Computed values

Q: What does r2SCAN+D3(BJ) give for InSbTe₃ (space group Cmc2₁)?
A: The volume per atom is 32.6 Å3/atom.

Task: estimate the hybrid DFT (HSE06) result for Ca3Zn3Hg (space group Imm2).
Answer: volume per atom 26.1 Å3/atom

Q: What does rev-vdW-DF2 give for TeAsCl (space group P3m1)?
A: The lowest zone-center optical phonon frequency (negative if imaginary) is 99.98 cm^-1.

Task: estimate the DFT (r2SCAN) result for Sc₄CSeS₂ (space group P1̄) ((001) biaxial strain, ε = +2.4%).
Answer: D(E) averaged from about 0.4 eV below to about 0.4 eV above E_F 0.341 states/eV per atom, elastic strain energy 13.05 meV atom⁻¹ and average in-plane normal stress (+ tensile, − compressive) 4.873 GPa

Q: What does SevenNet-l3i5 (machine-learned potential) give for CuTa2O6 (space group P42/mnm)?
A: The enthalpy of formation is -2.28 eV atom⁻¹.

Q: What does HSE06+D3 give for W₃S₂Se₂Te₂ (space group P3m1) (at 1 gigapascals)?
A: The volume per atom is 20.8 Å3/atom.

Q: What does revTPSS give for ordered Zr₀.₅Ti₀.₅Si₀.₅Ge₀.₅ (space group Pmmm)?
A: The D(E) averaged from about 0.2 eV below to about 0.2 eV above E_F is 0.498 states/eV per atom and the mean magnitude of the group velocity on the Fermi surface is 4.316 10⁵ m/s.

Q: What does DFT (r2SCAN) give for TaPt₆Sb (space group P4/mmm)?
A: The D(E) averaged from about 0.2 eV below to about 0.2 eV above E_F is 0.641 states/eV per atom.

Experimentally, BN (hexagonal layered, P63/mmc) has a smallest direct gap of 6.36 eV (film, 300 K, photocurrent excitation spectroscopy).
Q: What does HSE06@PBE give for hexagonal BN ((0001) biaxial strain, ε = -3%)?
A: The calculated E_g^dir is 5.100 eV.

Task: estimate the EAM (force field) result for CoTi₂Cu₂ (space group P3̄m1) (remark: without LO-TO splitting).
Answer: maximum zone-center phonon frequency (no LO-TO splitting) 293 cm^-1

Task: estimate the DFT (PBEsol) result for MnFe₂Ni₈ (space group C2/m) (+3.6% [100] uniaxial strain).
Answer: calculated band-gap energy 0.00 eV

Q: What does hybrid DFT (HSE06) give for Zr₂CoNi₃Ge₃ (space group Amm2)?
A: The D(E) averaged from about 0.2 eV below to about 0.2 eV above E_F is 0.420 states/eV per atom.

Q: What does DFT (PBEsol) give for VMnFeIn (space group F4̄3m) (remark: doubtful)?
A: The enthalpy of formation is 0.10 eV atom⁻¹.

Q: What does rev-vdW-DF2 give for AsOF (space group P2₁) (P21 starting geometry)?
A: The arithmetic mean of the Voigt and Reuss shear moduli is 10.14 GPa, the modulus of elasticity (Hill average) is 24.85 GPa and the Hill-averaged Poisson ratio is 0.225.

Task: estimate the MACE-MPA-0 (machine-learned potential) result for ScHf₂Cr₉ (space group R3̄m).
Answer: arithmetic mean of the Voigt and Reuss shear moduli 71.44 GPa, modulus of elasticity (Hill average) 191.0 GPa, C11 300.2 GPa, C12 138.7 GPa, C13 147.1 GPa and C33 293.4 GPa

Task: estimate the DFT (r2SCAN) result for RbKAuP (space group P2₁/m).
Answer: enthalpy of formation -0.58 eV atom⁻¹